Calculated properties

crystal & space group & case & lab value & theory & remark & result \\
\hline
Ti4C3N & Pm-3m & +1.6% biaxial strain in the (001) plane, other dimensions held & - & GGA-PBEsol & - & mean nearest-neighbour (NN) spacing 2.135 Å; d$_{min}$(N–first shell) 2.135 Å; first-shell N bond distance (max.) 2.170 Å \\
Al$_{2}$CoRu & Fm-3m & -2.4% strain along [111], no Poisson relaxation & - & PET-OMat-S (machine-learned potential) & - & min. optical phonon freq. at Γ (imag. as negative) 216.2 cm⁻¹ \\
YScGaN3 & P3m1 & -3.6% biaxial strain in the (0001) plane & - & SevenNet-l3i5 (machine-learned potential) & - & cell volume per atom 11.5 Å³/atom \\
Heusler GeMnNi$_{2}$ & Fm-3m & - & - & CHGNet 0.3.0 (machine-learned potential) & - & cell volume per atom 12.1 Å³/atom \\
rock-salt InN & Fm-3m & in the unit cell of ZrN & unstrained InN (wurtzite, P63mc): band gap 0.7 eV (298 K, approximate) & LDA & - & computed lowest direct bandgap 1.233 eV \\
Co$_{2}$Ge$_{3}$Sc$_{3}$ & Cmcm & (001) biaxial strain, ε = +1% & - & optB86b-vdW & - & electronic density of states near the Fermi level (within about 0.4 eV) 0.697 states/eV per atom \\
wurtzite SiGe & P63mc & - & Si0.5Ge0.5 (diamond-type random alloy, Fd-3m): highest zone-centre phonon 490 cm⁻¹ (film, 300 K, Raman scattering) & vdW-DF-cx & without LO-TO splitting & maximum zone-center phonon frequency (no LO-TO splitting) 403 cm⁻¹ \\
Nb3V2N5 & R-3m & - & - & GGA-PBEsol & - & computed VBM–CBM gap 0.00 eV \\